Simulation summary

DFT-PBEsol gives trigonal CdZnSeTe (P3m1) (+2.4% uniaxial strain along [11-20], other dimensions held) (remark: without LO-TO splitting) a highest optical phonon frequency at Γ of 179 cm^-1. DFT-PBE predicts that NiFe (C2/m) (-0.75% biaxial strain in the (100) plane) has a lattice constant a of 8.367 Å, a lattice constant b of 2.504 Å, a unit cell dimension c of 4.356 Å, a D_calc of 8.463 g/cm3, an average nearest-neighbor distance of 2.463 Å and a shortest Fe nearest-neighbour distance of 2.463 Å. Measurements on unstrained NiFe (tetrataenite, P4/mmm) find a density of 8.275 g/cm³ (calculated from cell). DFT-PBEsol predicts that tetragonal ordered SnSe0.25Te0.75 (P4/mmm) (on the lattice of Pb4SeTe3) has a compression modulus of 34 GPa. DFT (LDA) predicts that trigonal ReWS3Se (P3m1) has a magnetic moment per atom of 0.07 μB/atom. PET-OMat-S (machine-learned potential) predicts that cubic La2FeAlO6 (Fm-3m) (remark: not the ground state; without LO-TO splitting) has a highest optical phonon frequency at Γ of 743 cm^-1. DFT-PBE predicts that hexagonal TaCrN2 (P-6) has a ΔH_f of -0.69 eV per atom. DFT-PBEsol predicts that monoclinic Co2Ag3Ru (P2/m) has a cell volume per atom of 14.2 A^3/atom. DFT-HSE06 gives BaMnAsBi (I-4m2) (on the lattice of BaMnSbBi) (remark: doubtful: the step to a band edge, which was taken from another method's bands, may not hold here) a calculated minimum direct band gap of 0.598 eV. GFN1-xTB (tight binding) predicts that tetragonal In2GaAlN4 (I-42m) has an energy relative to the I-4 ordering of 17.02 meV atom⁻¹. SevenNet-0 (machine-learned potential) predicts that tetragonal RuIr (P4/mmm) has a cell volume per atom of 14.2 A^3/atom. DFT-PBE gives ScIn2GaN4 (P3m1) (at 5 GPa) a cell volume per atom of 14.2 A^3/atom. non-SCC DFTB (tight binding) predicts that β-SiC (+1% biaxial strain in the (001) plane) has a cell volume per atom of 10.7 A^3/atom. When unstrained SiC (F-43m) is measured, the volume is 10.35 Å³/atom (diffraction). PET-OMat-S (machine-learned potential) gives cubic PbTiS3 (Pm-3m) a cell volume per atom of 21.7 A^3/atom. HSE03 predicts that rhombohedral ordered AlP0.5As0.5 (R3m) has a calculated E_gap of 1.81 eV. PBEsol+U predicts that trigonal Cd3SnS2Se2 (P3m1) has a cell volume per atom of 28.2 A^3/atom. SCAN gives tetragonal BaBiSe2Br (I4mm) a DOS within ~0.2 eV of E_F of 0.256 states/eV per atom. DFT-PBEsol predicts that monoclinic Co3Ni2 (C2/m) has a DOS within ~0.2 eV of E_F of 0.983 states/eV per atom, a spin polarisation in the vicinity of the Fermi level of -67.93 % and a max. atomic spin moment m_s of 1.644 Bohr magnetons. DFT-r2SCAN predicts that tetragonal ordered In0.2Sc0.8N (I4/m) has a calculated E_gap of 1.32 eV. DFT-PBEsol predicts that tetragonal ordered Zr0.5Ti0.5N (P4/mmm) (+1% biaxial strain in the (110) plane, other dimensions held) has a DOS within ~0.2 eV of E_F of 0.417 states/eV per atom, a mean Fermi speed of 7.316 10⁵ m/s, an E(ε) − E(0) of 4.424 meV atom⁻¹ and an avg. in-plane stress (+ = tension) of 6.719 GPa. DFT-PBEsol predicts that GeSi3O8 (P3) (-1.5% biaxial strain in the (0001) plane, other dimensions held) has a conduction-band effective mass of 1.40 m₀. MACE-MPA-0 (machine-learned potential) gives trigonal GaIn2N2As (P3m1) a cell volume per atom of 18.3 A^3/atom. DFT-PBEsol predicts that tetragonal Fe3Co2Mn7 (P-4m2) has a calculated E_gap of 0.00 eV. DFT-HSE06 gives cubic MgTe (F-43m) a calculated minimum direct band gap of 3.255 eV. In experiments on it, the band gap is 3.6 eV. DFT-PBEsol predicts that orthorhombic MgVCrO4 (Imma) has a ΔH_f of -2.38 eV per atom. MACE-MPA-0 (machine-learned potential) predicts that cubic MnCoPb (F-43m) has a C11 of 52.70 GPa, a C12 of 76.54 GPa and a C44 of -5.61 GPa. DFT-PBEsol predicts that orthorhombic Na6Cl5I (Cmmm) has a cell volume per atom of 24.1 A^3/atom. DFT (LDA) predicts that rhombohedral ordered Mg0.6Zn0.4O (R-3m) (-1.5% biaxial strain in the (0001) plane) has a direction-averaged hole mass m_h (harmonic mean) of 1.144 m₀. PET-OMat-S (machine-learned potential) gives trigonal PbVCSn (P3m1) a cell volume per atom of 21.4 A^3/atom. PET-OMat-S (machine-learned potential) predicts that cubic SrF2 has a cell volume per atom of 16.8 A^3/atom. In experiments on it, the volume is 15.54 Å³/atom (diffraction). SevenNet-0 (machine-learned potential) gives orthorhombic Ga2O3 (Pbcn) (-2.4% biaxial strain in the (001) plane) an E(ε) − E(0) of 13.68 meV atom⁻¹ and an avg. in-plane stress (+ = tension) of -9.622 GPa. AM05 gives HfSi2 (Fm-3m) a ΔH_f of 0.19 eV per atom. PET-OMat-S (machine-learned potential) predicts that orthorhombic Nb2Ti2CN3 (Cmmm) has a cell volume per atom of 10.6 A^3/atom.